Compound	Symmetry	Case	Method	Remark	Result	observed
wurtzite GaN with 33.3% Lu on the cation sublattice	-	(0001) film at 0% biaxial strain, one quasi-random Ga32Lu16N48 cell	LDA	not checked against measurements	unit-cell edge length a 3.327 angstrom; cell length c 5.216 angstrom	-
AlN, layered hexagonal, buckling suppressed by constraint, B dopant on 8.33% of cation sites	-	stress-free, one quasi-random Al44B4N48 cell	LDA	not checked against measurements	unit-cell edge length a 3.193 angstrom; cell length c 4.232 angstrom	-
HfO$_2$ in the polar orthorhombic Pca2_1 structure with Si replacing 6.25% of the cations, the dopants filling adjacent (001) cation planes of the polar phase in turn	-	stress-free, Hf30Si2O64 cell	r2SCAN+rVV10	not checked against measurements	unit-cell edge length a 5.259 angstrom; unit-cell edge b 5.003 angstrom; cell length c 5.030 angstrom	-
wurtzite AlN with Ga on 50% of the cation sites	-	stress-free, one quasi-random Al24Ga24N48 cell	r²SCAN	-	unit-cell edge length a 3.144 angstrom; cell length c 5.090 angstrom	-
polar orthorhombic (Pca21) ZrO2 with Y on 6.25% of the cation sites and compensating vacancies on 1.56% of the O sites	-	(001) film at -3% biaxial strain, one quasi-random Zr30Y2O63 cell	r2SCAN+rVV10	not checked against measurements	unit-cell edge length a 5.122 angstrom; unit-cell edge b 4.924 angstrom; cell length c 5.220 angstrom	-
rutile-phase TiO$_2$ with 1 substitutional Hf on the Ti sublattice per 8-formula-unit supercell	-	(101) film clamped to the lattice of RuO2, space group P-1, the ideal rutile cell's axes	PBEsol	not checked against measurements; for one orientation of the dopants	unit-cell edge length a 4.631 angstrom; cell parameter along the b axis 4.466 angstrom; unit-cell dimension c 2.994 angstrom; V$_{cell}$/Z 30.94 Å3; largest absolute difference between a cell angle and 90° 1.9 degrees	-
zinc blende ZnO with uncompensated vacancies on 6.25% of the O sites	-	stress-free, Zn48O45 cell	PBEsol	not checked against measurements	unit-cell edge length a 4.503 angstrom	-
polar orthorhombic (Pca21) HfO2 with Be on 3.12% of the cation sites and compensating vacancies on 1.56% of the O sites	-	(001) film at -2% biaxial strain, one quasi-random Hf31BeO63 cell	r2SCAN+rVV10	not checked against measurements	unit-cell edge length a 5.127 angstrom; unit-cell edge b 4.932 angstrom; cell length c 5.101 angstrom	-
TiSb$_2$ (titanium diantimonide)	I4/mcm	-	r²SCAN	-	lattice parameter along the a axis 6.697 angstrom; cell length c 5.802 angstrom	a = 6.649, c = 5.798 Å (tetragonal CuAl2-type, 298 K, single crystal X-ray diffraction)
rutile TiO$_2$ with 2 Ti replaced by Gd and 1 oxygen vacancy in a supercell of 16 formula units	-	lowest arrangement found, stress-free, space group P1, the ideal rutile cell's axes a ≤ b	LDA	not checked against measurements; the rutile cell is partly reconstructed; the rutile cell can't hold a distortion that may lower it	unit-cell edge length a 4.590 angstrom; cell parameter along the b axis 4.616 angstrom; unit-cell dimension c 3.023 angstrom; V$_{cell}$/Z 31.98 Å3; largest absolute difference between a cell angle and 90° 3.0 degrees	-
zinc-blende-type Al$_{0.83}$Sc$_{0.17}$N alloyed with Lu at a cation fraction of 8.33%	-	stress-free, one quasi-random Al36Sc8Lu4N48 cell	r²SCAN	not checked against measurements	unit-cell edge length a 4.515 angstrom	-
calcium- and silicon-codoped wurtzite Al$_{0.67}$Sc$_{0.33}$N, with 4.17% and 4.17% of cation sites occupied, respectively	-	stress-free, one quasi-random Al28Sc16Si2Ca2N48 cell	HSE06	not checked against measurements	unit-cell edge length a 3.279 angstrom; cell length c 5.035 angstrom	-
layered hexagonal (held flat) GaN with Be on 18.8% of the cation sites and compensating vacancies on 6.25% of the N sites	-	stress-free, one quasi-random Ga39Be9N45 cell	r2SCAN+rVV10	not checked against measurements	unit-cell edge length a 3.274 angstrom; cell length c 4.546 angstrom	-
α-tungsten silicide	-	-	PBEsol	-	lattice parameter along the a axis 3.2026 angstrom; cell length c 7.8158 angstrom	a = 3.211, c = 7.829 Å (C11, tetragonal)
zincblende aluminium arsenide	-	-	PBEsol	-	lattice parameter along the a axis 5.682 angstrom	a = 5.62 Å (zincblende, 298 K)
Ruddlesden-Popper-type Sr$_3$Ti$_2$O$_7$ with 1 K and 1 Ta substituting for Sr and Ti, respectively, per 2 formula units	-	lowest arrangement found, stress-free, space group Amm2, the ideal Ruddlesden-Popper cell's axes a ≤ b	r2SCAN+rVV10	not checked against measurements	unit-cell edge length a 3.915 angstrom; cell parameter along the b axis 3.915 angstrom; unit-cell dimension c 20.513 angstrom; V$_{cell}$/Z 157.24 Å3; average cation–anion–cation bond angle between linked octahedra 176.4 degrees	-